{"formula": "ScRu6P4", "sg": "P-6m2, No. 187", "xc": "r²SCAN", "resistivity from phonons at 300 K (in the basal plane) [μΩ cm]": 95.97, "resistivity from phonons at 300 K (along c) [μΩ cm]": 23.96, "electron-phonon coupling constant λ": 0.523, "electrons' mean free path at 300 K [nm]": 4.851}
{"formula": "HfWGeSi3", "sg": "P4mm, No. 99", "xc": "PET-OMAD-S (machine-learned potential)", "bulk modulus [GPa]": 164}
{"formula": "Cu2GaGe3", "sg": "P-4m2, No. 115", "xc": "PBEsol", "volume [Å³ per atom]": 16.4}
{"formula": "CaMo2O4", "sg": "I41/amd, No. 141", "case": "[100] axis strained uniaxially by +2.4%", "xc": "r2SCANh", "calculated band gap [eV]": 1.90}
{"formula": "Na2CaPbBr6", "sg": "R3, No. 146", "xc": "LC-ωPBE+SOC", "lowest optical phonon at the zone centre (negative if imaginary) [cm⁻¹]": 46.97}
{"formula": "In5PSb4", "sg": "R3m, No. 160", "case": "-3% biaxial strain parallel to (0001)", "xc": "PBEsol", "density of states within about 0.2 eV of the Fermi level [states/eV per atom]": 0.044, "energy relative to the unstrained cell [meV/atom]": 18.06, "mean in-plane stress, positive in tension [GPa]": -3.061}
{"formula": "Mg4SeTe3", "sg": "R3m", "case": "-1.6% biaxial strain in the (0001) plane", "xc": "GW (G₀W₀@r2SCAN)", "calculated band gap [eV]": 3.46}
{"formula": "TaW2MoP4", "sg": "C2", "xc": "PBEsol", "remark": "without LO-TO splitting", "top optical phonon [cm⁻¹]": 427}
{"formula": "Hg2Cd2Se3Te", "sg": "Pm, No. 6", "xc": "LDA", "volume [Å³ per atom]": 29.3}
{"formula": "Ca3MgPAsI2", "sg": "Pm, No. 6", "xc": "PET-MAD-S 1.6+D3(BJ) (machine-learned potential)", "energy of formation [eV per atom]": -1.59}
{"formula": "K2CN2", "sg": "C2/m, No. 12", "xc": "PBEsol", "volume [Å³ per atom]": 17.7}
{"formula": "MoIrSi", "sg": "Imma", "xc": "BEEF-vdW", "volume [Å³ per atom]": 14.4}
{"formula": "cubic HgF2", "xc": "PBEsol", "volume [Å³ per atom]": 14.2, "measured": "volume 14.17 Å³/atom (diffraction)"}
{"formula": "YNbS4", "sg": "C2/c, No. 15", "xc": "evGW0@r2SCAN", "calculated band gap [eV]": 1.17}
{"formula": "Ag2SiS3", "sg": "Cmc21", "xc": "PET-OMat-S (machine-learned potential)", "energy of formation [eV per atom]": -0.38}
{"formula": "Rb2AuBr3Cl", "sg": "Amm2", "xc": "MACE-MPA-0 (machine-learned potential)", "shear modulus (Hill average) [GPa]": 4.58, "Young's modulus (Hill average) [GPa]": 11.56, "Poisson's ratio (Hill average)": 0.261, "longitudinal speed of sound in a polycrystal [km/s]": 1.912, "transverse speed of sound in a polycrystal [km/s]": 1.087, "elastic Debye temperature [K]": 105.8}
{"formula": "LaAlTa2O8", "sg": "Cmmm, No. 65", "xc": "PBEsol", "hole mass (harmonic mean over directions) [m_e]": 2.796}
{"formula": "AlGa3O4", "sg": "C2", "xc": "PBEsol", "static permittivity": 15.3}
{"formula": "ZrTiO4", "sg": "C2", "case": "+3% biaxial strain in the (001) plane", "xc": "r²SCAN", "longest distance from O to its first shell of neighbours [Å]": 2.246, "strain normal to the (001) plane [%]": -3.167}
{"formula": "Ta2TiFe3Co3Si3", "sg": "Imm2, No. 44", "xc": "PBEsol", "energy of mixing from TiFeCoSi and TaFeCoSi in the F-43m structure [meV/atom]": 1.763, "Poisson's ratio (Hill average)": 0.347, "longitudinal speed of sound in a polycrystal [km/s]": 6.074, "transverse speed of sound in a polycrystal [km/s]": 2.939, "elastic Debye temperature [K]": 430.4}
{"formula": "La2ZrScGe2", "sg": "Immm, No. 71", "case": "at 2 GPa", "xc": "BEEF-vdW", "calculated band gap [eV]": 0.00}
{"formula": "Sn3Si5", "sg": "Cm", "xc": "MACE-MPA-0 (machine-learned potential)", "volume [Å³ per atom]": 25.5}
{"formula": "Cd2Sn2AsP3", "sg": "C2", "xc": "PBEsol", "shear modulus (Hill average) [GPa]": 28.52, "Young's modulus (Hill average) [GPa]": 74.21, "Poisson's ratio (Hill average)": 0.301, "longitudinal speed of sound in a polycrystal [km/s]": 4.438, "transverse speed of sound in a polycrystal [km/s]": 2.369}
{"formula": "SrAlN", "sg": "P4/nmm", "xc": "HSE06", "lowest optical phonon at the zone centre (negative if imaginary) [cm⁻¹]": 96.90}
{"formula": "PdMn7", "sg": "Fm-3m, No. 225", "xc": "PBEsol+SOC", "remark": "doubtful: the cells may be in different spin or electronic states, so their differences needn't come from the stated change", "net moment [μB per atom]": 0.31}
{"formula": "Al6PAs5", "sg": "C222, No. 21", "xc": "GFN1-xTB (tight binding)", "remark": "without LO-TO splitting", "top optical phonon [cm⁻¹]": 404}
{"formula": "BaAgGaSn2", "sg": "I4mm, No. 107", "xc": "r2SCAN+SOC", "density of states within about 0.2 eV of the Fermi level [states/eV per atom]": 0.325}
{"formula": "Cu2PbSe2Te", "sg": "Imm2", "xc": "r²SCAN", "density [g/cm³]": 6.605, "mean distance to the nearest neighbour [Å]": 2.481, "lattice constant a [Å]": 4.145, "lattice constant b [Å]": 12.72, "lattice constant c [Å]": 5.909, "mean distance from the Pb site to its 4 nearest neighbours [Å]": 2.869}
{"formula": "stannite-type Cu2ZnGeSe4", "case": "+2% biaxial strain parallel to (001)", "xc": "SOGGA", "energy relative to the unstrained cell [meV/atom]": 3.759, "mean in-plane stress, positive in tension [GPa]": 1.437}
{"formula": "CaCd2Al2Se6", "sg": "P1, No. 1", "xc": "r²SCAN", "mean electron mass [electron masses]": 0.25}
{"formula": "ZrMoN2", "sg": "P-6m2, No. 187", "xc": "LDA", "remark": "without LO-TO splitting", "top optical phonon [cm⁻¹]": 560}
{"formula": "V2WRu", "sg": "Fm-3m", "case": "at 3 GPa", "xc": "HSE06", "density of states within about 0.2 eV of the Fermi level [states/eV per atom]": 0.211, "mean Fermi velocity [10⁵ m/s]": 3.502}